Calculated properties

crystal; space group; system; experiment; method; result
L12 scandium trialuminide; -; -; -; r²SCAN; "flat-surface solar absorptance 40 %; localized surface plasmon resonance quality factor −ε1/ε2 at 633 nm 0.00; reflectance (633 nm) 59 %"
ScCoSi; Pnma; -; -; r²SCAN; rms electron velocity at the Fermi level 1.65 10⁵ m/s
Cd2InTe2I3; P3m1; -; -; r²SCAN+rVV10; magnetic moment per atom 0.00 μ_B/atom
Ta2Se3; P21/m, no. 11; -; -; r²SCAN, from the optical spectrum; free-carrier plasma energy 2.04 eV
BaTe2O6; P312, no. 149; -; -; r²SCAN+rVV10 with independent particles and HSE06's gap, at long wavelengths; "long-wavelength birefringence in the independent-particle approximation 0.140; independent-particle refractive index in the long-wavelength limit 2.04"
AgAlTi2S6; P-31m, no. 162; -; -; r²SCAN; magnetic moment per atom 0.00 μ_B/atom
RbMg2Sb2H; P3m1, no. 156; -; -; PBE; formation enthalpy -0.33 eV per atom
GeSiP2; P3m1; -; -; an independent-particle absorption spectrum (r²SCAN+rVV10, shifted to HSE06's gap); "birefringence at a wavelength of 589 nm 0.150; 589 nm refractive index 3.46; calculated blueshift of the optical absorption onset from the electronic band gap 1.67 eV"
PtGeO4; Fdd2, no. 43; temperature: 300, grain: 20; -; Boltzmann equation in r²SCAN; "κl,avg (300 K, phonon BTE, r2SCAN) 23.25 W/m-K; minimum over directions of the lattice thermal conductivity κl at room temperature from r2SCAN Boltzmann transport 18.55 W/m-K; max-to-min anisotropy ratio of the phonon thermal conductivity at room temperature from r²SCAN BTE calculations 1.71; average relative linewidth ⟨Γ/ω⟩ at room temperature from the r2SCAN phonon Boltzmann equation 0.8 %; fraction of the phonon thermal conductivity carried by interband tunneling at room temperature (r2SCAN BTE) 2 %; lattice thermal conductivity κL at room temperature with 20 nm grains (r2SCAN) 7.6 W/m-K"
Au2Al; Pnma; -; -; r²SCAN; volume per atom 16.5 A^3/atom
hexagonal barium chloride; -; temperature: 300; -; Boltzmann equation in PET-MAD, on a structure that the potential relaxed and DFT didn't; "coherence fraction κC/κL at room temperature (MLIP, BTE) 25 %; Γ_4ph/Γ_total of heat-carrying modes (300 K, BTE, ML potential) 16 %; MFP below which phonons contribute 50% of κ_lat at room temperature (ML potential, BTE) 7.5 nm"
Lu7Y2Cu6; I4/mmm, no. 139; -; -; r²SCAN; "ρ_calc 9.18 g/cc; energy above the convex hull of competing phases 25 meV/atom; cohesive energy (E_coh) 4.33 eV per atom; DOS at the Fermi level 0.68 per eV per atom"
NaTaO3; Imma; -; NaTaO3 (perovskite, Pnma): band gap 4.0 eV (powder, diffuse reflectance); r²SCAN+rVV10; calculated band gap Eg 3.02 eV
CuSi2P2; I41/amd, no. 141; -; -; PBEsol, Reuss's bound at 300 K; Reuss-averaged bulk modulus at room temperature (PBEsol) 97.4 GPa
BaZn2Si2; I4/mmm, no. 139; -; -; r²SCAN; "r2SCAN plasma frequency 3.90 eV; ρ(300 K) for 8 nm × 8 nm wire from r2SCAN 53.0 μΩ-cm; ρph(77 K) from Ziman's formula with r2SCAN 3.37 μΩ-cm; phonon-limited temperature coefficient of resistivity α (r2SCAN, 300 K) 0.37 % per K; Drude mean free time of electrons at room temperature from the r2SCAN functional 13.8 fs; resistivity anisotropy ρ_max/ρ_min (r2SCAN) 1.59"
monoclinic chromium(II) sulfide; -; -; -; r²SCAN; "hole effective mass in the heaviest direction 2.39 m0; energy separation between the highest and second-highest valence bands at the VBM k-point 0.36 eV; minimum interband spacing to the next-higher band over near-edge electron states 0.37 eV; smallest separation ΔE_min to the next band for near-edge hole states 0.07 eV"
InGa4AsP4; Imm2, no. 44; -; -; HSE06; volume per atom 21.9 A^3/atom
Rb3Lu2(PO4)3; C2/c, no. 15; -; -; r²SCAN; "clamped-ion dielectric permittivity ε(∞) 2.70; frequency of the lowest Γ-point optical mode 26 cm^-1; frequency of the highest optical mode at the Γ point (LO–TO splitting included) 1145 cm^-1"
wurtzite beryllium oxide; P63mc, no. 186; temperature: 300, bands: hse06, carriers: holes, doping: 19; band gap 10.5 eV; derived from HSE06 and from r²SCAN's bands fitted to HSE06's (with spin-orbit coupling); calculated band gap with SOC 9.57 eV
SrBeO2; Cmce; -; -; r²SCAN; r2SCAN high-frequency relative permittivity 3.37
Lu3As2Te; P-3m1, no. 164; -; -; r²SCAN+rVV10; "ρ_calc 9.25 g/cc; energy above the convex hull of competing phases -1 meV/atom; cohesive energy (E_coh) 5.38 eV per atom; DOS at the Fermi level 0.21 per eV per atom"
MgNi2Si2; I4/mmm; -; -; r²SCAN; formation enthalpy -0.40 eV per atom
Hf2ZrGeO8; I-42m, no. 121; temperature: 300; -; Boltzmann equation in PET-MAD (on a structure that the potential relaxed and DFT didn't); MFP below which phonons contribute 50% of κ_lat at room temperature (ML potential, BTE) 4.9 nm
LuGaH; Cmcm; -; -; r²SCAN+rVV10; "bandwidth of hyperbolic dispersion 0.00 eV; chroma C* 11; lightness L* 74; a* (CIE 1976 L*a*b*) 4; CIE 1976 colour parameter b* 11; lowest of the three principal plasma energies 3.92 eV"